anti-K2NiF4-type Ca4Sb2O, -3% biaxial strain in the (001) plane by PBE+D4 (remark: without LO-TO splitting) → highest-frequency Γ mode without LO–TO splitting 420 cm⁻¹
CdF2 (P42/mnm), at 2.5 GPa by PBEsol (remark: without LO-TO splitting) → highest-frequency Γ mode without LO–TO splitting 473 cm⁻¹ [measured: CdF2 (Fm-3m) at ambient pressure: highest zone-centre phonon 315 cm⁻¹ (300 K, Raman scattering)]